DFT results

- V-W-Sn compound VW5Sn2 (space group P-4m2): DFT-r2SCAN formation energy 0.26 eV atom⁻¹
- Ag2CdGeS2Se2 (space group Fmm2): MACE-MPA-0+D3(BJ) (machine-learned potential) formation energy -0.32 eV atom⁻¹
- Hf-Pd-Ag compound HfPd6Ag (space group Amm2): PET-OMat-S (machine-learned potential) formation energy -0.48 eV atom⁻¹
- Pt-Al compound Pt2Al3 (space group P6_3/mmc), at 9 GPa: DFT-HSE06 electronic DOS in a window of about ±0.2 eV centered on the Fermi energy 0.327 states/eV per atom
- Hf-Zr-Ag compound HfZr4Ag (space group P4/mmm): rMS-RPBEl electronic DOS in a window of about ±0.2 eV centered on the Fermi energy 1.105 states/eV per atom
- Y6WO12 (space group R-3): PET-OMAD-S (machine-learned potential) average volume per atom 13.3 Å^3/atom [experiment: volume 13.45 Å³/atom (diffraction)]
- V-Mo-Cr compound VMo6Cr (space group Cmmm): SevenNet-0 (machine-learned potential) formation energy 0.01 eV atom⁻¹
- Ti-Mo compound Ti3Mo4 (space group I4/mmm): vdW-DF electronic DOS in a window of about ±0.2 eV centered on the Fermi energy 1.079 states/eV per atom
- rubidium technetium hydride (Rb3TcH6) (space group Fm-3m): DFT-PBEsol longitudinal sound speed in the polycrystalline material 3.460 km/s, polycrystalline shear wave velocity 1.995 km/s, ΘD (elastic) 256.2 K
- C4H5BrClN3 (space group P-1), at 0.5 GPa: rVV10 (remark: without LO-TO splitting) top zone-centre optical mode 3394 1/cm
- Ni-Cu-Zn compound Ni6Cu2Zn (space group Fmmm): DFT-r2SCAN formation energy -0.02 eV atom⁻¹
- Ni-Pd-Cu-Sn compound Ni3Pd2CuSn2 (space group Pm): DFT-PBEsol electronic DOS in a window of about ±0.2 eV centered on the Fermi energy 0.522 states/eV per atom
- hafnium zirconium tin sulfide (Hf2ZrSnS8) (space group P2/m): r²SCAN+D3(BJ) average volume per atom 22.7 Å^3/atom
- lanthanum iron rhodium germanide (La2FeRhGe4) (space group Amm2), +1.5% (010) biaxial strain: LAK (remark: doubtful: the average over energy may be far from the value at the Fermi level itself, and can even change the other way) electronic DOS in a window of about ±0.2 eV centered on the Fermi energy 0.386 states/eV per atom
- indium bismuth selenide (InBi4Se7) (space group P-3m1), (0001) biaxial strain, ε∥ = +2%, ε⊥ = 0: HSE06+D3(BJ) computed bandgap 0.00 eV
- Mg8S5Se2Te (space group P3m1): DFT-HSE06 computed bandgap 2.04 eV
- Cu-Fe-Ni compound Cu4Fe3Ni (space group P-4m2): DFT-r2SCAN net magnetization 1.14 μ_B/atom
- Ti-Cr-Pd compound TiCr2Pd9 (space group P4/mmm): DFT-r2SCAN polycrystalline shear wave velocity 2.559 km/s, ΘD (elastic) 348.0 K
- ordered Sn0.5625Si0.4375 (space group P3m1): TM (remark: doubtful: the cell isn't fully relaxed) average volume per atom 27.3 Å^3/atom
- Ag-Bi compound Ag3Bi2 (space group C2/m): HSE12s computed bandgap 0.00 eV
- C16H11N3 (space group P-1), at 4 GPa: SCC-DFTB+LJ (tight binding) computed bandgap 2.19 eV
- La (space group Im-3m), at 2 GPa: DFT-HSE06 average volume per atom 36.8 Å^3/atom [experiment: La (Fm-3m) at ambient pressure: volume 37.13 Å³/atom (diffraction)]
- HfMn2Zn3 (space group P4/mmm): DFT-HSE06 electronic DOS in a window of about ±0.4 eV centered on the Fermi energy 0.391 states/eV per atom, maximum local spin moment 4.420 μB
- ScIn3C3 (space group P63/mmc): DFT-PBEsol min. optical phonon freq. at Γ (imag. as negative) 50.78 1/cm